Simulation summary

At the PET-OMat-S (machine-learned potential) level, AuCuAgS<sub>2</sub> [Pmmn] (SL with (m, n) = (2, 2)) shows a V/N of 19.4 Å³ per atom.

At the BEEF-vdW level, zirconium dioxide [P4<sub>2</sub>/nmc] shows a V/N of 11.7 Å³ per atom. Experimentally, it has a volume of 11.13 Å³/atom (diffraction).

At the HSE06+D3 level, Janus SnSeS [P3m1] (SL with (m, n) = (1, 1)) shows a V/N of 25.0 Å³ per atom.

According to HSE06+D3(BJ), Ta2S [P4/nmm] has a V/N of 15.7 Å³ per atom. As measured, Ta2S (Pbcm) has a volume of 17.35 Å³/atom (diffraction).

At the PBEsol level, calcium bromide chloride [P-42<sub>1</sub>m] (SL with (m, n) = (2, 2)) shows a V/N of 30.3 Å³ per atom.

At the HSE06 level, HfV<sub>3</sub> [P4/nmm] shows a V/N of 15.5 Å³ per atom.

At the PET-MAD-S 1.6 (machine-learned potential) level, BeCu2SiSe2S2 [Amm2] (3 + 3 superlattice) shows a V/N of 18.2 Å³ per atom.

According to PBEsol, CsSbTe<sub>2</sub> [R3m] has a V/N of 38.2 Å³ per atom.